{"compound": "Cs2Li2RhO4", "space_group": "Immm", "method": "HSE06 hybrid DFT", "net magnetic moment μ [Bohr magnetons per atom]": 0.11}
{"compound": "Ca2Sc3O6", "space_group": "#12", "method": "r²SCAN+D3(BJ)-ATM", "electronic density of states near the Fermi level (within about 0.4 eV) [states/eV per atom]": 0.258}
{"compound": "CsGeO6Br", "space_group": "#149", "method": "GGA-PBEsol", "ε(0)": 8.6}
{"compound": "VRuPd2", "space_group": "#123", "method": "GGA-PBEsol", "K0 [GPa]": 253}
{"compound": "MoRh8", "space_group": "#139", "method": "GFN1-xTB (tight binding)", "cell volume per atom [A^3/atom]": 14.8}
{"compound": "CdS", "space_group": "R3m", "method": "GGA-PBEsol", "cell volume per atom [A^3/atom]": 24.8, "measured": "CdS (F-43m): volume = 24.81 Å³/atom (diffraction)"}
{"compound": "Co2AgNi5", "space_group": "#3", "method": "MS-B86bl", "net magnetic moment μ [Bohr magnetons per atom]": 0.87}
{"compound": "beta-BaB2O4", "system": "-1% uniaxial strain parallel to [0001]", "method": "r2SCAN meta-GGA", "remark": "without LO-TO splitting", "highest-frequency Γ mode without LO–TO splitting [1/cm]": 1550}